Within r2SCAN+D3(BJ), MoTe2 (P2_1/m) (strained +3.38% in shear between [001] and [010]) is found to have a density of states within about 0.4 eV of the Fermi level of 0.306 states/eV per atom, an energy relative to the unstrained cell of 2.276 meV/atom and a shear stress of 0.826 GPa.
In2Co (Fddd) (uniaxial strain ε = +1.5% along [001]) was studied in GGA-PBEsol, where its density of states within about 0.4 eV of the Fermi level equals 0.959 states/eV per atom, its energy relative to the unstrained cell equals 1.943 meV/atom and its uniaxial stress, positive in tension equals 2.323 GPa.
PdRh3Ni4As2P2 (P1) was studied in GGA-PBEsol, where its density of states within about 0.4 eV of the Fermi level equals 0.369 states/eV per atom and its energy relative to the I4mm order equals -1.623 meV/atom.
GeP2 (Pa-3) was studied in GGA-PBEsol, where its density of states within about 0.4 eV of the Fermi level equals 0.248 states/eV per atom, its shear modulus (Hill average) equals 51.67 GPa, its Young's modulus (Hill average) equals 129.7 GPa, its elastic constant C11 equals 146.3 GPa, its elastic constant C12 equals 59.13 GPa and its elastic constant C44 equals 57.88 GPa.
Within r²SCAN, Mo3Ni2O8 (P6_3mc) (uniaxial strain ε = +1% along [0001]) (remark: doubtful: a label or description may not fit the structure that was computed) is found to have a density of states within about 0.4 eV of the Fermi level of 0.255 states/eV per atom, a spin polarisation near the Fermi level of -66.30 %, a largest spin moment on one atom of 1.650 μB, an energy relative to the unstrained cell of 0.411 meV/atom and a uniaxial stress, positive in tension of 1.563 GPa. Experimentally, unstrained Mo3Ni2O8 (hexagonal, polar honeycomb M2Mo3O8 type, P63mc) has an ordered moment of 1.47 μB (single crystal, for Ni, 2 K, single-crystal neutron diffraction).
Within GGA-PBEsol, Al6NiRu5 (Cmmm) is found to have a density of states within about 0.4 eV of the Fermi level of 0.612 states/eV per atom.
Nb2V2TaSi10 (I4/mmm) was studied in GGA-PBEsol, where its density of states within about 0.4 eV of the Fermi level equals 0.374 states/eV per atom.
Within AM05, CoWGe (Pnma) is found to have a density of states within about 0.4 eV of the Fermi level of 0.701 states/eV per atom.
Within OFR2, ordered CoAl0.5In0.5O4 (P-1) (moments aligned ferromagnetically) is found to have a density of states within about 0.4 eV of the Fermi level of 0.415 states/eV per atom, a spin polarisation near the Fermi level of -82.13 % and a largest spin moment on one atom of 0.826 μB.
Within r2SCAN+D3(BJ)-ATM, C2H6Te6 (P2_1/c) is found to have a density of states within about 0.4 eV of the Fermi level of 0.210 states/eV per atom.
Within HSE, SnGa5Ba5 (P-6m2) ((0001) biaxial strain, ε = +1.2%) is found to have a density of states within about 0.4 eV of the Fermi level of 0.307 states/eV per atom, an energy relative to the unstrained cell of 2.503 meV/atom and a mean in-plane stress, positive in tension of 0.842 GPa.
TiV4SSe9 (P3m1) was studied in GGA-PBEsol, where its density of states within about 0.4 eV of the Fermi level equals 0.643 states/eV per atom, its spin polarisation near the Fermi level equals 31.54 % and its largest spin moment on one atom equals 1.125 μB.
Bi2SbS4 (Imma) was studied in MS-PBEl, where its density of states within about 0.4 eV of the Fermi level equals 0.325 states/eV per atom.
Al5NiAgBa (C2/m) (uniaxial strain ε = -1.5% along [010]) was studied in GGA-PBEsol, where its density of states within about 0.4 eV of the Fermi level equals 0.327 states/eV per atom, its energy relative to the unstrained cell equals 1.634 meV/atom and its uniaxial stress, positive in tension equals -1.750 GPa.
Sc6GeTe4S (C2/m) was studied in optB88-vdW, where its density of states within about 0.4 eV of the Fermi level equals 0.599 states/eV per atom.
Within optB86b-vdW, U2Co3Al (P63/mmc) is found to have a density of states within about 0.4 eV of the Fermi level of 1.584 states/eV per atom.
Ni2Np (R-3m) was studied in GGA-PBEsol, where its density of states within about 0.4 eV of the Fermi level equals 1.955 states/eV per atom and its largest spin moment on one atom equals 2.961 μB.
MnPdPt2Ni2 (P2/m) (on the lattice of MnFePt2Ni2) was studied in r²SCAN, where its density of states within about 0.4 eV of the Fermi level equals 0.986 states/eV per atom and its largest spin moment on one atom equals 3.816 μB.
Within HSEsol, Ru4Nb4CN3 (P-1) is found to have a density of states within about 0.4 eV of the Fermi level of 0.341 states/eV per atom.
Within GGA-PBEsol, Cd7Ir3 (Im-3m) is found to have a density of states within about 0.4 eV of the Fermi level of 0.500 states/eV per atom.
In2Sb4N3P3 (P3m1) was studied in HSE, where its density of states within about 0.4 eV of the Fermi level equals 0.305 states/eV per atom.
Al6CoNi3Pt2 (Amm2) was studied in DFT-LDA, where its density of states within about 0.4 eV of the Fermi level equals 0.490 states/eV per atom and its largest spin moment on one atom equals 0.000 μB.
Within SOGGA11, Pd9ScMg2 (R-3m) is found to have a density of states within about 0.4 eV of the Fermi level of 0.645 states/eV per atom.
Within HSE, In2Au4SbBi (Cmme) (remark: doubtful) is found to have a density of states within about 0.4 eV of the Fermi level of 0.363 states/eV per atom.